DFT results

α-SnO [P4/nmm] by rev-vdW-DF2 -> volume 17.9 Å³/atom [experiment: volume = 18.13 Å³/atom (296 K, diffraction)]
Si-XII, (112̄0) surface, hydrogen-terminated film, 16.5 Å thick by AM05 -> calculated smallest direct gap 0.341 eV [experiment: bulk Si (phase not stated): smallest direct gap = 3.4 eV (4.2 K, at the Γ point)]
B20 CoSi [P213] by vdW-DF-C09 -> calculated gap between filled and empty levels 0.000 eV
MoSi₄W [C2/m], (100) surface, 3.9 Å thick film by optB88-vdW (remark: doubtful: it includes the strain energy of another functional's geometry) -> surface energy 2.33 J/m2
BiSbSe₃ [R3m], two-dimensional structure, 1 ML by MS2 -> calculated band gap 0.88 eV
Ge₆Hf₅Ni₃Pt₃Zr [Pmm2] by r2SCAN meta-GGA -> volume 17.9 Å³/atom
Pd [Fm3̄m], (110) surface, 9.6 Å thick film by GGA-PBEsol -> work function 5.00 eV [experiment: work function = 5.2 eV (single crystal, (110) face, photoemission)]
BaF₆GaLi [P312] by RPBE -> calculated widest gap near the Fermi level 6.309 eV, calculated gap between filled and empty levels 6.309 eV